First-principles data

r2SCAN+rVV10 shifted to the HSE06 gap gives Cl₆Mg₂Sn in P-31m a n∞ of 1.91, a high-frequency dielectric constant ε∞ of 3.64, a n(589 nm) of 1.96, a double refraction at long wavelengths of 0.003, a double refraction for 589 nm light of 0.004 and an Abbe number (νd) of 22.

r2SCAN shifted to the HSE06 gap gives BiCaIO₂ in Cmcm a n∞ of 2.19, a high-frequency dielectric constant ε∞ of 4.79, a n(589 nm) of 2.27, a double refraction at long wavelengths of 0.095, a double refraction for 589 nm light of 0.107 and an Abbe number (νd) of 20.

r2SCAN+rVV10 shifted to the HSE06 gap predicts that AgMgSe₂Tl in Cmme has a n∞ of 2.66, a high-frequency dielectric constant ε∞ of 7.06, a n(589 nm) of 2.98, a double refraction at long wavelengths of 0.035, a double refraction for 589 nm light of 0.066 and a threshold energy for direct absorption of 1 per micrometer of 2.11 eV.

r2SCAN+rVV10 shifted to the HSE06 gap gives BaAgP in P213 a n∞ of 3.24, a high-frequency dielectric constant ε∞ of 10.5, a n(589 nm) of 3.37, a threshold energy for direct absorption of 1 per micrometer of 1.75 eV, a theoretical optical absorption onset relative to Eg of 0.29 eV and a threshold energy for direct absorption of 10 per micrometer of 1.79 eV.

r2SCAN+U shifted to the HSE06 gap predicts that CoO₆Sr₂Y in I4/mmm has a n∞ of 2.51, a high-frequency dielectric constant ε∞ of 6.30, a n(589 nm) of 3.10, a double refraction at long wavelengths of 0.089, a double refraction for 589 nm light of 0.378 and a threshold energy for direct absorption of 1 per micrometer of 2.05 eV.

r2SCAN+U shifted to the HSE06 gap predicts that F₆LiMnNa₂ in P2₁/c has a n∞ of 1.45, a high-frequency dielectric constant ε∞ of 2.11, a n(589 nm) of 1.47, a double refraction at long wavelengths of 0.051, a double refraction for 589 nm light of 0.055 and an Abbe number (νd) of 53.

r2SCAN+rVV10 shifted to the HSE06 gap predicts that BaCl₆CsLa in P-31c has a n∞ of 1.59, a high-frequency dielectric constant ε∞ of 2.52, a n(589 nm) of 1.61, a double refraction at long wavelengths of 0.027, a double refraction for 589 nm light of 0.029 and an Abbe number (νd) of 47.

r2SCAN+U shifted to the HSE06 gap gives F₆Ni₂Pb in P-31m a n∞ of 1.62, a high-frequency dielectric constant ε∞ of 2.64, a n(589 nm) of 1.64, a double refraction at long wavelengths of 0.005, a double refraction for 589 nm light of 0.006 and an Abbe number (νd) of 45.

r2SCAN shifted to the HSE06 gap predicts that AgO₆Sr₅ in C2/m has a n∞ of 2.17, a high-frequency dielectric constant ε∞ of 4.72, a n(589 nm) of 3.22, a double refraction at long wavelengths of 0.444, a double refraction for 589 nm light of 1.815 and a threshold energy for direct absorption of 1 per micrometer of 1.54 eV.

r2SCAN shifted to the HSE06 gap predicts that BN₄PSi in R3 has a n∞ of 1.85, a high-frequency dielectric constant ε∞ of 3.42, a n(589 nm) of 1.88, a double refraction at long wavelengths of 0.005, a double refraction for 589 nm light of 0.009 and an Abbe number (νd) of 45.

r2SCAN shifted to the HSE06 gap predicts that SrPtNpO6 in P-31c has a n∞ of 2.20, a high-frequency dielectric constant ε∞ of 4.86, a n(589 nm) of 2.31, a double refraction at long wavelengths of 0.251, a double refraction for 589 nm light of 0.307 and an Abbe number (νd) of 14.

r2SCAN shifted to the HSE06 gap gives AlNaOSe in Pmc2₁ a n∞ of 1.87, a high-frequency dielectric constant ε∞ of 3.50, a n(589 nm) of 1.92, a double refraction at long wavelengths of 0.184, a double refraction for 589 nm light of 0.212 and an Abbe number (νd) of 24.

r2SCAN+rVV10 shifted to the HSE06 gap gives S₃SiTl₂ in P-1 a n∞ of 2.55, a high-frequency dielectric constant ε∞ of 6.50, a n(589 nm) of 2.75, a double refraction at long wavelengths of 0.156, a double refraction for 589 nm light of 0.206 and an Abbe number (νd) of 9.1.

r2SCAN shifted to the HSE06 gap predicts that Li₆P₄W in P6₃mc has a n∞ of 2.97, a high-frequency dielectric constant ε∞ of 8.83, a n(589 nm) of 4.59, a double refraction at long wavelengths of 0.207, a double refraction for 589 nm light of 1.487 and a threshold energy for direct absorption of 1 per micrometer of 1.90 eV.

r2SCAN+rVV10 shifted to the HSE06 gap predicts that CaCs₂Sb₂Yb in P-4m2 has a n∞ of 2.30, a high-frequency dielectric constant ε∞ of 5.30, a n(589 nm) of 2.62, a double refraction at long wavelengths of 0.013, a double refraction for 589 nm light of 0.019 and a threshold energy for direct absorption of 1 per micrometer of 2.19 eV.

r2SCAN shifted to the HSE06 gap gives CeO₉Pu₂Rb₃ in Cm a n∞ of 2.17, a high-frequency dielectric constant ε∞ of 4.71, a n(589 nm) of 2.44, a double refraction at long wavelengths of 0.141, a double refraction for 589 nm light of 0.426 and a threshold energy for direct absorption of 1 per micrometer of 2.27 eV.

r2SCAN shifted to the HSE06 gap + spin-orbit coupling gives Cl₄Cs₂Yb in I4/mmm a n∞ of 1.66, a high-frequency dielectric constant ε∞ of 2.76, a n(589 nm) of 1.72, a double refraction at long wavelengths of 0.029, a double refraction for 589 nm light of 0.058 and a threshold energy for direct absorption of 1 per micrometer of 2.59 eV.

r2SCAN+rVV10 shifted to the HSE06 gap predicts that FrK4Br5 in Immm has a n∞ of 1.62, a high-frequency dielectric constant ε∞ of 2.63, a n(589 nm) of 1.65, a double refraction at long wavelengths of 0.004, a double refraction for 589 nm light of 0.005 and an Abbe number (νd) of 37.

r2SCAN shifted to the HSE06 gap predicts that CrNa₄Rh₃S₈ in R-3m has a n∞ of 2.81, a high-frequency dielectric constant ε∞ of 7.91, a n(589 nm) of 3.20, a double refraction at long wavelengths of 0.456, a double refraction for 589 nm light of 0.609 and a threshold energy for direct absorption of 1 per micrometer of 2.36 eV.

r2SCAN shifted to the HSE06 gap + spin-orbit coupling gives PaPdGeH in P3m1 a n∞ of 6.50, a high-frequency dielectric constant ε∞ of 42.3, a n(589 nm) of 3.78, a double refraction at long wavelengths of 1.233, a double refraction for 589 nm light of 0.389 and a threshold energy for direct absorption of 1 per micrometer of 0.40 eV.

r2SCAN+U shifted to the HSE06 gap predicts that Cl₄Cu₂Mn in Cmmm has a n∞ of 1.94, a high-frequency dielectric constant ε∞ of 3.76, a n(589 nm) of 1.99, a double refraction at long wavelengths of 0.045, a double refraction for 589 nm light of 0.048 and an Abbe number (νd) of 23.

r2SCAN+U shifted to the HSE06 gap predicts that AlMg₃₀O₃₂V in P4/mmm has a n∞ of 1.98, a high-frequency dielectric constant ε∞ of 3.94, a n(589 nm) of 1.65, a double refraction at long wavelengths of 0.165, a double refraction for 589 nm light of 0.038 and a threshold energy for direct absorption of 1 per micrometer of 0.87 eV.

Experiment gives CaO3Ti (Pnma) an electronic permittivity of 5.7 (single crystal, infrared reflectivity fit). Experiment gives CaO3Ti (perovskite, Pnma) a refractive index of 2.34 (mean index). r2SCAN shifted to the HSE06 gap predicts that cubic perovskite CaO₃Ti has a n∞ of 2.21, a high-frequency dielectric constant ε∞ of 4.90, a n(589 nm) of 2.30, an Abbe number (νd) of 20, a threshold energy for direct absorption of 1 per micrometer of 3.93 eV and a theoretical optical absorption onset relative to Eg of 0.52 eV.

r2SCAN+rVV10 shifted to the HSE06 gap predicts that Cs4CuSb2Cl12 in C2/m has a n∞ of 2.20, a high-frequency dielectric constant ε∞ of 4.82, a n(589 nm) of 1.78, a double refraction at long wavelengths of 0.504, a double refraction for 589 nm light of 1.742 and a threshold energy for direct absorption of 1 per micrometer of 1.51 eV.

r2SCAN shifted to the HSE06 gap + spin-orbit coupling predicts that BiHgITe in P3m1 has a n∞ of 3.54, a high-frequency dielectric constant ε∞ of 12.5, a n(589 nm) of 3.92, a double refraction at long wavelengths of 0.151, a double refraction for 589 nm light of 0.452 and a threshold energy for direct absorption of 1 per micrometer of 0.60 eV.

r2SCAN+rVV10 shifted to the HSE06 gap gives Lu₂S₂Se in Immm a n∞ of 2.44, a high-frequency dielectric constant ε∞ of 5.97, a n(589 nm) of 2.60, a double refraction at long wavelengths of 0.113, a double refraction for 589 nm light of 0.152 and an Abbe number (νd) of 12.

r2SCAN+rVV10 shifted to the HSE06 gap gives C₂₈H₃₂MnN₁₀O₈ in P-1 a n∞ of 1.67, a high-frequency dielectric constant ε∞ of 2.79, a n(589 nm) of 1.70, a double refraction at long wavelengths of 0.122, a double refraction for 589 nm light of 0.130 and an Abbe number (νd) of 39.

r2SCAN shifted to the HSE06 gap predicts that Ca2HfO4 in Pbca has a n∞ of 1.88, a high-frequency dielectric constant ε∞ of 3.54, a n(589 nm) of 1.91, a double refraction at long wavelengths of 0.020, a double refraction for 589 nm light of 0.021 and an Abbe number (νd) of 44.

r2SCAN shifted to the HSE06 gap predicts that LaAcFeN3 in P21/m has a n∞ of 2.81, a high-frequency dielectric constant ε∞ of 7.90, a n(589 nm) of 3.31, a double refraction at long wavelengths of 0.350, a double refraction for 589 nm light of 0.573 and a threshold energy for direct absorption of 1 per micrometer of 1.85 eV.

r2SCAN+U shifted to the HSE06 gap predicts that F₆GaLiMn in P-31c has a n∞ of 1.47, a high-frequency dielectric constant ε∞ of 2.16, a n(589 nm) of 1.48, a double refraction at long wavelengths of 0.007, a double refraction for 589 nm light of 0.007 and an Abbe number (νd) of 88.

r2SCAN shifted to the HSE06 gap predicts that Cs₂EuF₆ in P-3m1 has a n∞ of 1.67, a high-frequency dielectric constant ε∞ of 2.78, a n(589 nm) of 1.80, a double refraction at long wavelengths of 0.061, a double refraction for 589 nm light of 0.113 and a threshold energy for direct absorption of 1 per micrometer of 2.49 eV.

r2SCAN shifted to the HSE06 gap predicts that Ra3TiO5 in I4/mcm has a n∞ of 1.96, a high-frequency dielectric constant ε∞ of 3.82, a n(589 nm) of 1.99, a double refraction at long wavelengths of 0.016, a double refraction for 589 nm light of 0.018 and an Abbe number (νd) of 37.